{"compound": "CaCu5-type YNi₅", "method": "r²SCAN", "formation enthalpy [eV/atom]": -0.29, "experiment": "formation enthalpy -204.6 kJ/mol (298 K, experimental value quoted from Pasturel et al.)"}
{"compound": "Zn2SiS4", "space_group": "I-42m", "method": "r²SCAN", "formation enthalpy [eV/atom]": -0.88}
{"compound": "B1 Si2 Ti3 V3", "space_group": "P6̄2m, #189", "method": "r²SCAN", "formation enthalpy [eV/atom]": -0.66}
{"compound": "LiBaNbS4", "space_group": "I-4", "method": "GGA-PBE", "formation enthalpy [eV/atom]": -1.39}
{"compound": "Ba2 Cr1 O6 U1", "space_group": "Fm3̄m, #225", "method": "r²SCAN", "formation enthalpy [eV/atom]": -3.23}
{"compound": "B2 Ba1 F2 O3", "space_group": "P321, #150", "method": "r²SCAN", "formation enthalpy [eV/atom]": -3.15}
{"compound": "C2 Ca1 Cd1 O6", "space_group": "R3̄, #148", "method": "r²SCAN", "formation enthalpy [eV/atom]": -1.97}
{"compound": "ordered ScMg₀.₅Zn₀.₅Si", "space_group": "Immm, #71", "method": "r²SCAN", "formation enthalpy [eV/atom]": -0.56}
{"compound": "Ti2CoAs2", "space_group": "Pn-3m", "method": "GGA-PBE", "formation enthalpy [eV/atom]": -0.57}
{"compound": "O1 P1 Sc1 Zn1", "space_group": "R3̄m, #166", "method": "r²SCAN+rVV10", "formation enthalpy [eV/atom]": -1.94}
{"compound": "NaTcCl6", "space_group": "R-3", "method": "r²SCAN+rVV10", "formation enthalpy [eV/atom]": -1.19}
{"compound": "Cl1 Fe1 I5 Th1", "space_group": "P1, #1", "method": "r²SCAN+U", "formation enthalpy [eV/atom]": -1.15}
{"compound": "Cr1 O4 Pr1 Sr1", "space_group": "I4mm, #107", "method": "r²SCAN+U", "formation enthalpy [eV/atom]": -3.13}
{"compound": "As1 Bi1 La1", "space_group": "P4/nmm, #129", "method": "r²SCAN", "formation enthalpy [eV/atom]": -0.98}
{"compound": "Cd2 Ga1 Na1 Te4", "space_group": "I4̄m2, #119", "method": "HSEsol", "formation enthalpy [eV/atom]": -0.46}
{"compound": "Bi2 Ca1 S2 Te2", "space_group": "R3̄m, #166", "method": "rev-vdW-DF2", "formation enthalpy [eV/atom]": -0.84}
{"compound": "VRh2Al2", "space_group": "P4mm", "method": "GGA-PBE", "formation enthalpy [eV/atom]": -0.85}
{"compound": "Bi1 Po1 Se2 Y1", "space_group": "R3m, #160", "method": "optB86b-vdW", "formation enthalpy [eV/atom]": -1.06}
{"compound": "Be4 O5 Zn1", "space_group": "P2₁, #4", "method": "r²SCAN", "formation enthalpy [eV/atom]": -2.67}
{"compound": "O6 Pb3 Ti1", "space_group": "R3, #146", "method": "HSE06", "formation enthalpy [eV/atom]": -1.58}
{"compound": "B1 Na1 O4 Si1", "space_group": "P3̄, #147", "method": "r²SCAN+U", "formation enthalpy [eV/atom]": -2.77}
{"compound": "Ga2 Ge2 Sr1", "space_group": "P3̄m1, #164", "method": "r²SCAN", "formation enthalpy [eV/atom]": -0.39}
{"compound": "Cl5 Cs1 Sr2", "space_group": "I4/mcm, #140", "method": "r²SCAN+rVV10", "formation enthalpy [eV/atom]": -2.78}
{"compound": "Br6 Cs2 Pb1 Se1", "space_group": "I4/m, #87", "method": "r²SCAN+rVV10", "formation enthalpy [eV/atom]": -1.14}
{"compound": "Co4 Ga1 Nb2 Sn1", "space_group": "R3̄m, #166", "method": "GGA-PBE", "formation enthalpy [eV/atom]": -0.22}
{"compound": "Ca4Bi2Sb", "space_group": "I4/mcm", "method": "GGA-PBE", "formation enthalpy [eV/atom]": -0.82}
{"compound": "O5 Pa1 U1", "space_group": "Ima2, #46", "method": "r²SCAN+rVV10", "formation enthalpy [eV/atom]": -3.65}
{"compound": "O4 S1 Zn1", "space_group": "P3₁21, #152", "method": "GGA-PBE", "formation enthalpy [eV/atom]": -1.40, "experiment": "O4 S1 Zn1 (Pnma): formation enthalpy -1.7 eV/atom (298 K)"}
{"compound": "RbAlF4", "space_group": "P-62m", "method": "r²SCAN", "formation enthalpy [eV/atom]": -3.65}
{"compound": "Ca2 Hg1 Pt2", "space_group": "C2/c, #15", "method": "r²SCAN", "formation enthalpy [eV/atom]": -0.88}
{"compound": "Fe1 Mo1 O5", "space_group": "Cm, #8", "method": "r²SCAN", "formation enthalpy [eV/atom]": -1.62}
{"compound": "ScTaO4", "space_group": "P-1", "system": "no spin", "method": "r²SCAN", "formation enthalpy [eV/atom]": -3.47}